Simulation summary

1. PtNi4 [I4/m], -3% uniaxial strain along [110]: MEAM (force field) atomic volume 12 Å³ per atom
2. LaIrPt [P-6m2]: DFT-r2SCAN atomic volume 23 Å³ per atom
3. NaBaYWO6 [F-43m]: BLYP atomic volume 15 Å³ per atom
4. Ba2Pt2Zn [Immm]: r2SCAN+D3(BJ)-ATM atomic volume 26 Å³ per atom
5. ordered Ga0.875Al0.125S [P3m1], -1% uniaxial strain along [11-20]: r2SCAN+rVV10 atomic volume 21 Å³ per atom
6. SiC [P42/mnm], -1% uniaxial strain along [100]: Tersoff (force field) atomic volume 10 Å³ per atom; vs expt.: unstrained SiC (R3m): volume 10.36 Å³/atom (diffraction)
7. Ba2CuPdSn6 [Amm2]: DFT-r2SCAN atomic volume 27 Å³ per atom
8. Sr2OS [R-3m]: DFT (LDA) atomic volume 21 Å³ per atom